DFT results

crystal & space group & case & method & remark & result & lab value \\
\hline
zinc-blende boron arsenide & - & [001] axis strained uniaxially by +3% & LDA & without LO-TO splitting & ω_max(Γ) 691 1/cm & unstrained BAs (zinc blende, F-43m): highest zone-centre phonon = 698 cm⁻¹ (single crystal, 294 K, Raman spectroscopy) \\
Mo3 N4 V1 & P-3m1, trigonal & - & HSE06 & - & E_form -0.6 eV atom⁻¹ & - \\
Au2 Cu1 Sn1 & R3m, rhombohedral & under biaxial strain of -1.5% in the (10-10) plane, other dimensions fixed & HSE06 & - & density of states N(E) averaged over approximately EF ± 0.2 eV 0.266 states/eV per atom; mean Fermi velocity ⟨vF⟩ 12.15 10⁵ m/s; energy relative to the unstrained structure 5.469 meV/atom; ⟨σ∥⟩ (tension positive) -3.185 GPa & - \\
Si1 Ti1 Zr1 & P4/nmm, tetragonal & - & PBEsol & - & basal-plane ρλ 9.978 10⁻¹⁶ Ω m²; (ρλ)_c 20.14 10⁻¹⁶ Ω m²; νH 0.295 & - \\
Cd2Mg2STe3 & Pmm2 & - & r2SCANh & - & theoretical bandgap energy 2.3 eV & - \\
Co4 Cu1 Zr5 & P4/mmm, tetragonal & - & PBEsol & - & density of states N(E) averaged over approximately EF ± 0.2 eV 1.107 states/eV per atom; modulus of rigidity (Hill average) 37.99 GPa; polycrystalline Young's modulus (Hill) 105.5 GPa; elastic stiffness constant C11 211.1 GPa; elastic stiffness constant C12 142.8 GPa; elastic stiffness constant C13 124.0 GPa & - \\
Pd1 Pt1 Sn1 & C2/m, monoclinic & - & PET-OMat-S (machine-learned potential) & - & V/N 18 Å³/atom & - \\
Hf2SnS2Se4 & P3m1 & - & optB88-vdW & - & V/N 25 Å³/atom & - \\
Ge2 N2 O1 & Cmc2_1, orthorhombic & - & HSE06 & - & theoretical bandgap energy 4.4 eV & - \\
Bi2 Na2 O2 S1 Se1 & P4mm, tetragonal & +1.5% [001] uniaxial strain, lateral dimensions fixed & PBEsol & without LO-TO splitting & ω_max(Γ) 432 1/cm & - \\
Pd1 Rb2 S2 & Immm, orthorhombic & - & r2SCAN & doubtful & hole effective mass (harmonic mean over directions) 1.643 m_0 & - \\
Ta8Si3C & P422 & - & LDA & - & density of states N(E) averaged over approximately EF ± 0.4 eV 0.542 states/eV per atom & - \\
Ga1 Ni4 Y1 & Cmmm, orthorhombic & - & HSE06 & - & Debye temperature from elastic constants 398.1 K & - \\
Br1 I3 Sn1 & P2_1, monoclinic & pressure: 2 GPa & CAM-B3LYP & - & theoretical lowest direct band-gap energy E_dir 4.746 eV & - \\
Ac2 Te6 Tl3 Y1 & C2/m, monoclinic & - & PBEsol & - & wavenumber of the lowest-lying optical phonon at the Brillouin zone centre (negative if imaginary) 32.33 1/cm & - \\
Au1 C1 Nb2 & R-3m, rhombohedral & - & PBEsol & without LO-TO splitting & ω_max(Γ) 666 1/cm & - \\